DFT results

IrRuTiMg [Imm2]; DFT-PBEsol; density of states within about 0.4 eV of the Fermi energy: 0.680 states/eV per atom
Rb2SeCl4IBr [I4mm]; r²SCAN+D3(BJ)-ATM; average ε_∞: 3.837; directionally averaged long-wavelength refractive index: 1.959; double refraction (n_e − n_o): 0.226
ZnHg2Mg2S5 [Cm]; DFT-PBEsol; formation energy from the elements: -0.80 eV per atom
LaZrCu2Sb2 [P-3m1]; BEEF-vdW (remark: doubtful: the average over energy may be far from the value at the Fermi level itself, and can even change the other way); density of states within about 0.2 eV of the Fermi energy: 0.487 states/eV per atom
orthorhombic perovskite GaYO3; DFT-HSE06; calculated E_g: 5.83 eV
Sn2PbSi [C2]; PET-MAD-S 1.6 (machine-learned potential); formation energy from the elements: 0.17 eV per atom
AlGaScN3 [P3m1]; DFT-PBEsol; harmonic mean of the directional hole effective masses: 0.669 m_e; G_VRH: 142.6 GPa; Hill-averaged Young's modulus: 354.9 GPa; elastic stiffness coefficient c11: 469.2 GPa; elastic stiffness coefficient c12: 131.7 GPa
AgTi [P-3m1], superlattice with a 2 + 2 repeat; DFT-r2SCAN; volume: 17.3 Å³ per atom [observed: AgTi (P4/mmm): volume 17.17 Å³/atom (diffraction)]